rev-vdW-DF2 run on In3GaTe3S (space group Cm) finished: lattice constant a = 7.248 Å, lattice constant b = 4.192 Å, lattice constant c = 17.17 Å, density = 5.330 g/cm³, mean distance to the nearest neighbour = 2.712 Å, mean distance from Te to its 3 nearest neighbours = 2.796 Å
rVV10 run on La2SeF2Cl2 (space group R-3m), sheet, 1 layer finished: mean electron effective mass = 0.91 electron masses
evGW@r2SCAN run on ordered Ba0.5Ca0.5SnO3 (space group Pmn2_1), neutral Ca-on-Ba antisite defect, 40-atom simulation cell finished: calculated widest gap near the Fermi level = 3.962 eV, calculated gap between filled and empty levels = 3.962 eV
r2SCAN+rVV10 run on FePt5 (space group P-62m), (10-10) surface, t_film = 16.5 Å finished: density of states within about 0.2 eV of the Fermi level = 0.878 states/eV per atom, spin polarisation near the Fermi level = -24.31 %, largest spin moment on one atom = 3.573 μB
DFT (PBEsol) run on Nb2Pt3 (space group Immm), (001) surface, 21.2 Å film finished: work function = 5.3 eV
HSE06 hybrid DFT run on ordered Ge2SbTe2.5Se0.5 (space group Pm) (remark: doubtful: it includes the strain energy of another functional's geometry) finished: formation energy = 0.0 eV per atom
r2SCAN meta-GGA run on Sr2CaPd4In3 (space group C222), substitutional K on the Sr site, 1 in every 6 substituted finished: density of states within about 0.4 eV of the Fermi level = 0.503 states/eV per atom
DFT (PBEsol) run on ZrPtPdIn (space group F-43m), (110) surface, t_film = 4.6 Å finished: work function = 4.2 eV
DFT (PBEsol) run on Pb6Se5Te (space group P-3m1), (10-10) surface, t_film = 7.5 Å finished: calculated band gap = 0.8 eV
HSE06 hybrid DFT run on LiFeAl2O6 (space group C2/m) (remark: not the ground state) finished: calculated widest gap near the Fermi level = 2.669 eV, calculated gap between filled and empty levels = 2.669 eV, largest spin moment on one atom = 2.848 μB
WC run on Ba2SrB2O6 (space group C2/m) finished: mean electron effective mass = 0.61 electron masses
HISS run on La3RhNi2Sn3 (space group P-62m), (10-10) surface, t_film = 19.2 Å (remark: doubtful: it includes the strain energy of another functional's geometry) finished: surface energy = 1.2 J/m²
DFT (PBEsol) run on ordered LaCu2As1.5P0.5 (space group Amm2) finished: formation energy = -0.7 eV per atom
HSE06@PBE run on CdCl2 (space group R-3m), 2D form, layer count 1 finished: calculated band gap = 5.3 eV [experiment: bulk CdCl2 (R-3m): band gap = 6.4 eV (single crystal, near-normal-incidence reflectance)]
HSE06 hybrid DFT run on ScWO4 (space group Cmmm), (010) surface, t_film = 13.9 Å finished: density of states within about 0.2 eV of the Fermi level = 0.224 states/eV per atom
DFT-LDA run on Cd2BiSbAs2O10 (space group P1) (remark: doubtful: it includes the strain energy of another functional's geometry) finished: energy of mixing from CdBiAsO5 and CdSbAsO5 in the P-1 structure = -2.448 meV/atom
BEEF-vdW run on Co2FeSi (space group Fm-3m), Ga substituting for Fe, 1 in 8 (remark: doubtful: it includes the strain energy of another functional's geometry) finished: substitution energy = 0.1 eV
SevenNet-l3i5 (machine-learned potential) run on MoPd7 (space group I4/mmm) (remark: without LO-TO splitting) finished: highest zone-center phonon frequency = 205 cm⁻¹
DFT (PBEsol) run on LiO (space group Pnma), (010) surface, t_film = 9.8 Å finished: surface energy = 0.7 J/m²
rev-vdW-DF2 run on Y2ScGa9 (space group P4/mmm), neutral Y vacancy, 48-atom simulation cell finished: density of states within about 0.4 eV of the Fermi level = 0.398 states/eV per atom
r2SCAN meta-GGA run on CsAuH3 (space group I4/mmm) finished: lattice constant a = 6.417 Å, lattice constant c = 9.082 Å
HISS run on MgC2 (space group P42/mnm), (100) surface, 7.8 Å film finished: calculated smallest direct gap = 4.810 eV
sX-LDA run on CaBi2TiO6 (space group R3), substitutional Zn on the Bi site (3-fold site), 1 in every 6 substituted finished: calculated widest gap near the Fermi level = 2.362 eV, calculated gap between filled and empty levels = 0.965 eV, net spin moment of the cell = 1 μB, largest spin moment on one atom = 0.303 μB
DFT (PBEsol) run on Hf4VN4 (space group I4/m), (110) surface, t_film = 19.5 Å finished: surface energy = 3.0 J/m²